Simulation summary

tetradymite-type Sb2SeTe2 (space group R-3m), +1.5% uniaxial strain along [11-20]; SevenNet-0+D3(BJ) (machine-learned potential); atomic volume: 29.9 A^3/atom [observed: unstrained Sb2SeTe2 (R-3m): volume 30.32 Å³/atom (302 K, diffraction)]
orthorhombic gallium aluminum arsenide (GaAl₄As₅) (space group #44), +1% [001] uniaxial strain; GFN1-xTB (tight binding); atomic volume: 22.2 A^3/atom